crystal  symmetry  system  functional  remark  result  experiment
hexagonal LaYO$_{3}$  P$\bar{6}$m2  neutral Y-on-La antisite defect, supercell size: 45 atoms  PBEsol  -  computed widest gap near the Fermi level 1.771 eV; computed gap between filled and empty levels 1.771 eV  -
orthorhombic CuSiO$_{3}$  Pmma  -  HSE06  not the ground state; doubtful  computed widest gap near the Fermi level 3.795 eV  CuSiO3 (dehydrated dioptase, R-3): band gap 3.52 eV (powder, 300 K, UV-VIS reflectance)